First-principles data

[HSE06] Cd5Hg3S8 (space group P3m1), -2% biaxial strain in the (0001) plane: unit-cell parameter a = 4.095 Å, lattice constant c = 27.66 Å, crystallographic density Dx = 5.872 g cm⁻³, average nearest-neighbor distance ⟨dNN⟩ = 2.535 Å, d_min(Cd–first shell) = 2.528 Å, d_max from Cd to its first coordination shell = 2.544 Å
[r2SCAN+D3(BJ)] TiSnPtS6 (space group R3), -1.2% biaxial strain in the (0001) plane: unit-cell parameter a = 6.051 Å, lattice constant c = 17.48 Å, crystallographic density Dx = 4.979 g cm⁻³, average nearest-neighbor distance ⟨dNN⟩ = 2.406 Å, d_min(S–first shell) = 2.387 Å, d_max from S to its first coordination shell = 2.568 Å
[r2SCAN+D3(BJ)] ordered Ta0.75Nb0.25Se2 (space group R-3m): unit-cell parameter a = 6.966 Å, lattice constant c = 19.24 Å, crystallographic density Dx = 7.810 g cm⁻³, average nearest-neighbor distance ⟨dNN⟩ = 2.590 Å
[r2SCAN] Mg4ZnSe5 (space group R3m): unit-cell parameter a = 4.162 Å, lattice constant c = 51.11 Å, crystallographic density Dx = 3.622 g cm⁻³, average nearest-neighbor distance ⟨dNN⟩ = 2.535 Å, d_min(Mg–first shell) = 2.554 Å, d_max from Mg to its first coordination shell = 2.579 Å
[r2SCAN+D3(BJ)] 4Hb-TaS2 (space group P63/mmc), -0.5% biaxial strain in the (0001) plane: unit-cell parameter a = 3.325 Å, lattice constant c = 23.80 Å, crystallographic density Dx = 7.144 g cm⁻³, average nearest-neighbor distance ⟨dNN⟩ = 2.460 Å, d_min(S–first shell) = 2.456 Å, d_max from S to its first coordination shell = 2.465 Å; vs lab value: unstrained TaS2 (4Hb, P63/mmc): a = 3.332, c = 23.62 Å; unstrained TaS2 (hexagonal, P63/mmc): density 6.86 g/cm³
[r2SCAN] SrZrSi2O7 (space group C2), +1% (001) biaxial strain: unit-cell parameter a = 7.105 Å, unit-cell parameter b = 8.846 Å, lattice constant c = 4.639 Å, crystallographic density Dx = 4.018 g cm⁻³, average nearest-neighbor distance ⟨dNN⟩ = 1.738 Å, d_min(Zr–first shell) = 2.071 Å
[r2SCAN] BaP (space group C2/m): unit-cell parameter a = 11.15 Å, unit-cell parameter b = 4.500 Å, lattice constant c = 5.007 Å, crystallographic density Dx = 4.497 g cm⁻³, average nearest-neighbor distance ⟨dNN⟩ = 2.721 Å, β (conventional cell) = 98.47 °
[r2SCAN+rVV10] MoBr6 (space group R-3), at 8 GPa: unit-cell parameter a = 5.887 Å, lattice constant c = 16.21 Å, crystallographic density Dx = 5.891 g cm⁻³, average nearest-neighbor distance ⟨dNN⟩ = 2.427 Å
[r2SCAN] BeZn2S3 (space group P3m1): unit-cell parameter a = 3.691 Å, lattice constant c = 9.077 Å, crystallographic density Dx = 3.659 g cm⁻³, average nearest-neighbor distance ⟨dNN⟩ = 2.216 Å
[PBEsol] NiTi (space group P21/m), +1% uniaxial strain along [100]: unit-cell parameter a = 2.911 Å, unit-cell parameter b = 3.950 Å, lattice constant c = 4.843 Å, crystallographic density Dx = 6.636 g cm⁻³, average nearest-neighbor distance ⟨dNN⟩ = 2.508 Å, d_min(Ni–first shell) = 2.508 Å; vs lab value: NiTi (P21/m): a = 2.885, b = 4.12, c = 4.622 Å (powder, X-ray diffraction, on the paper's own axes); unstrained NiTi (martensite, P21/m): density 6.45 g/cm³ (typical value for wire)
[r2SCAN] Al3PAs2 (space group Imm2), -3% (001) biaxial strain: unit-cell parameter a = 3.848 Å, unit-cell parameter b = 11.54 Å, lattice constant c = 5.761 Å, crystallographic density Dx = 3.399 g cm⁻³, average nearest-neighbor distance ⟨dNN⟩ = 2.377 Å, d_min(P–first shell) = 2.350 Å
[r2SCAN] Ti4WCo3 (space group P4/mmm): unit-cell parameter a = 3.035 Å, lattice constant c = 11.88 Å, crystallographic density Dx = 8.381 g cm⁻³, average nearest-neighbor distance ⟨dNN⟩ = 2.589 Å
[r2SCAN] ZrSnO4 (space group Cmmm): unit-cell parameter a = 6.804 Å, unit-cell parameter b = 6.872 Å, lattice constant c = 3.223 Å, crystallographic density Dx = 6.037 g cm⁻³, average nearest-neighbor distance ⟨dNN⟩ = 2.077 Å
[r2SCAN] Ta2Se3 (space group P21/m), -1.2% (100) biaxial strain: unit-cell parameter a = 6.651 Å, unit-cell parameter b = 3.384 Å, lattice constant c = 9.158 Å, crystallographic density Dx = 9.944 g cm⁻³, average nearest-neighbor distance ⟨dNN⟩ = 2.570 Å, d_min(Ta–first shell) = 2.515 Å; vs lab value: Ta2Se3 (P21/m): a = 6.495, b = 3.408, c = 9.206 Å (cell quoted from ICSD 42982, on the paper's own axes); unstrained Ta2Se3 (Mo2S3 type, P21/m): density 10.04 g/cm³ (X-ray density, X-ray diffraction)
[r2SCAN+D3(BJ)] In2GaTeSe2 (space group P3m1): unit-cell parameter a = 4.037 Å, lattice constant c = 25.34 Å, crystallographic density Dx = 5.431 g cm⁻³, average nearest-neighbor distance ⟨dNN⟩ = 2.632 Å, d_min(In–first shell) = 2.598 Å, d_max from In to its first coordination shell = 2.787 Å
[HSE06] ordered CuGa0.5Al0.5Se2 (space group I-4): unit-cell parameter a = 5.644 Å, lattice constant c = 11.07 Å, crystallographic density Dx = 5.080 g cm⁻³, average nearest-neighbor distance ⟨dNN⟩ = 2.417 Å, mean bond length at the Se site for 4-fold coordination = 2.429 Å
[HSE06] Y2AlN3 (space group Immm): unit-cell parameter a = 3.242 Å, unit-cell parameter b = 4.794 Å, lattice constant c = 9.742 Å, crystallographic density Dx = 5.413 g cm⁻³, average nearest-neighbor distance ⟨dNN⟩ = 2.227 Å, mean bond length at the Al site for 6-fold coordination = 2.243 Å
[r2SCAN] ordered MgGa1.5Al0.5O4 (space group R3m), -0.75% (0001) biaxial strain: unit-cell parameter a = 5.800 Å, lattice constant c = 14.34 Å, crystallographic density Dx = 4.922 g cm⁻³, average nearest-neighbor distance ⟨dNN⟩ = 1.895 Å, d_min(O–first shell) = 1.817 Å, d_max from O to its first coordination shell = 2.069 Å
[PBEsol] Ag4BrCl3 (space group Amm2): unit-cell parameter a = 4.308 Å, unit-cell parameter b = 9.924 Å, lattice constant c = 10.30 Å, crystallographic density Dx = 4.660 g cm⁻³, average nearest-neighbor distance ⟨dNN⟩ = 2.536 Å
[r2SCAN] PdNiCuIn (space group P-1): unit-cell parameter a = 3.690 Å, unit-cell parameter b = 3.996 Å, lattice constant c = 3.827 Å, crystallographic density Dx = 10.11 g cm⁻³, average nearest-neighbor distance ⟨dNN⟩ = 2.655 Å, mean bond length at the Cu site for 12-fold coordination = 2.715 Å
[r2SCAN] Cs2LiInCl6 (space group P-3m1): unit-cell parameter a = 7.336 Å, lattice constant c = 6.236 Å, crystallographic density Dx = 3.430 g cm⁻³, average nearest-neighbor distance ⟨dNN⟩ = 2.761 Å, mean bond length at the Cs site for 12-fold coordination = 3.747 Å
[PBEsol] NiCN2 (space group P-6m2), at 8 GPa: unit-cell parameter a = 2.946 Å, lattice constant c = 9.117 Å, crystallographic density Dx = 4.785 g cm⁻³, average nearest-neighbor distance ⟨dNN⟩ = 1.427 Å, d_min(C–first shell) = 1.238 Å, d_max from C to its first coordination shell = 1.238 Å
[PBEsol] NaMnSe2 (space group I-4m2): unit-cell parameter a = 3.740 Å, lattice constant c = 12.92 Å, crystallographic density Dx = 4.336 g cm⁻³, average nearest-neighbor distance ⟨dNN⟩ = 2.584 Å
[r2SCAN] WRu2Ni (space group P4/mmm): unit-cell parameter a = 3.819 Å, lattice constant c = 3.645 Å, crystallographic density Dx = 13.88 g cm⁻³, average nearest-neighbor distance ⟨dNN⟩ = 2.640 Å, mean bond length at the Ru site for 12-fold coordination = 2.660 Å